Calculated properties

Within PBE0, silver iodide [F-43m, cubic] is found to have a static dielectric constant κ of 6.4. In experiments on it, the static permittivity is 10 (sphalerite).
Within DFT (r2SCAN), intermetallic Zr2Ga [I4/mcm, tetragonal] is found to have a V/N of 20.4 Å³ per atom. When Zr2Ga (I4/mcm) is measured, the volume is 20.39 Å³/atom (diffraction).
Within BLYP, rock-salt europium sulfide (remark: the same as its TO mode, since it is a metal in this method) is found to have a wavenumber of the LO mode at the zone centre of 170 cm^-1. When it is measured, the zone-centre LO phonon is 278 cm⁻¹ (cubic, 2 K, IR measurement).
Within optB88-vdW, heptachromium tricarbide [Pnma, orthorhombic] is found to have a magnetic moment per atom of 0.00 Bohr magnetons per atom.
cesium tetrachlorocuprate [Pnma, orthorhombic] was studied in optB88-vdW (remark: in its own antiferromagnetic order), where its magnetic moment per atom equals 0.00 Bohr magnetons per atom. In the lab, Cs2CuCl4 (I4/mmm) shows a saturation moment per atom of 0.1457 μB (along c, 2 K, magnetometry).
Within rev-vdW-DF2, hexagonal terbium indate [P63cm, hexagonal] (remark: 4f levels left out) is found to have a calculated VBM–CBM gap of 2.05 eV.
BaAl4Se7 [Pc] was studied in DFT-LDA, where its formation energy per atom equals -1.09 eV per atom.
linnaeite (tricobalt tetrasulfide) was studied in BEEF-vdW, where its Co spin moment equals 1.50 Bohr magnetons.
Within HSE06 with spin-orbit coupling, Pb4(BO3)2(SO4) [P21/c, monoclinic] (r2SCAN-optimized structure) is found to have a calculated smallest direct band-gap energy Eg,dir of 4.13 eV. Experimentally, it has a band gap of 4.03 eV (monoclinic).
scheelite-type BaMoO4 [I41/a] was studied in DFT (r2SCAN), where its calculated smallest direct band-gap energy Eg,dir equals 4.49 eV. In experiments on it, the optical gap is 4.43 eV (at an unstated temperature, by optical absorption, on a single crystal).
Ni3Si [Pm-3m] was studied in r2SCANh, where its bulk modulus equals 247 GPa.
Within DFT (PBE), Hg3Se2Br2 [C2/m] is found to have a lattice parameter a of 19.018 angstrom, a b-axis lattice constant of 9.674 angstrom, a unit cell dimension c of 9.788 angstrom and a unit cell parameter beta of 90.54 °. When Hg3Se2Br2 (C2/m) is measured, a = 17.529, b = 9.408, c = 9.775 Å (on the paper's own axes).
intermetallic HfAu [P4/nmm, tetragonal] was studied in r2SCAN+rVV10, where its cohesion energy equals 5.84 eV per atom.
thallium arsenic selenide [R3m, rhombohedral] was studied in r2SCANh, where its bulk modulus equals 18 GPa.
zircon-type ScPO4 [I41/amd] was studied in PET-OMAD, harmonic, on a structure that the potential relaxed and DFT didn't (remark: without LO-TO splitting), where its highest-frequency Γ mode without LO–TO splitting equals 1054 cm^-1.
Within hybrid DFT (HSE06), NaClO3 [P213] is found to have an elastic stiffness c33 of 47.7 GPa, an elastic stiffness c44 of 12.3 GPa and an elastic stiffness c66 of 12.3 GPa. As measured, it has a C44 of 11.7 GPa (at 298 K, by ultrasonic pulse superposition, on a single crystal).
zinc-blende beryllium telluride (r2SCAN-optimized structure) was studied in hybrid DFT (HSE06), where its calculated VBM–CBM gap equals 2.68 eV. In the lab, it shows a band gap of 2.8 eV (indirect).
β-iron selenide [P4/nmm, tetragonal] was studied in HSEsol, where its Debye temperature θD equals 190 K. In the lab, it shows a Debye temperature of 200 K (roughly, from the speeds of sound, on a single crystal).
Within PBE0, α-potassium lutetium tungstate (remark: the highest of several in any direction) is found to have a wavenumber of the LO mode at the zone centre of 968 cm^-1.
rutile-type chromium dioxide was studied in HSE06+D3, where its formation energy per atom equals -1.92 eV per atom. As measured, it has a formation enthalpy of -582 kJ/mol (298 K).
Within PBE0, double perovskite barium magnesium tungstate [Fm-3m, cubic] (remark: of the electrons alone, at long wavelengths) is found to have a RI of 2.00 and a birefringence δ of 0.000.
Within r2SCAN+D3, ZB indium arsenide is found to have a longitudinal acoustic velocity (vL) of 4.19 km s⁻¹, a transverse sound speed cT of 2.28 km s⁻¹ and a Debye temperature θD of 246 K. Experiment gives it a longitudinal speed of sound of 4.2 km/s, a transverse speed of sound of 2.35 km/s and a Debye temperature of 251 K (cubic).
Within DFT (r2SCAN), EuGa2Se4 [Fddd] is found to have a formation energy per atom of -1.21 eV per atom.
Within LAK, Mo [Im-3m] is found to have an elastic stiffness c33 of 459 GPa, an elastic stiffness c44 of 98.2 GPa and an elastic stiffness c66 of 98.2 GPa. In the lab, it shows a C44 of 110 GPa (bcc, single crystal, 298 K).